DFT results

ThRh2Si2 (space group I4/mmm) (biaxial ε_∥ = +2.4%, (100) plane) was studied in PET-OMat-S (machine-learned potential), where its volume equals 17.7 Å³/atom. Within PET-MAD-S 1.6 (machine-learned potential), ordered Ta0.5Nb0.5Co3 (space group P-6m2) (biaxial ε_∥ = +1.2%, (0001) plane) is found to have a volume of 11.9 Å³/atom. Within PET-OMAD-S+D3(BJ) (machine-learned potential), YSc3InN5 (space group Cm) (biaxial ε_∥ = +1%, (010) plane) is found to have a volume of 11.9 Å³/atom. Within rev-vdW-DF2, CrVCl6 (space group R3) is found to have a volume of 21.8 Å³/atom. kappa-Fe3AlC (space group Pm-3m) was studied in r2SCAN meta-GGA, where its volume equals 10.9 Å³/atom. MnCoPt4Al2 (space group R-3m) (P = 5 GPa) was studied in PET-OMat-S (machine-learned potential), where its volume equals 14.1 Å³/atom. When SnO2 (P42/mnm) is measured, the volume is 11.92 Å³/atom (diffraction). tetragonal rutile stannic oxide was studied in GGA-PBEsol, where its volume equals 12.2 Å³/atom. Ni2AsBr (space group P-6m2) (P = 10 GPa) was studied in GGA-PBE, where its volume equals 15.1 Å³/atom.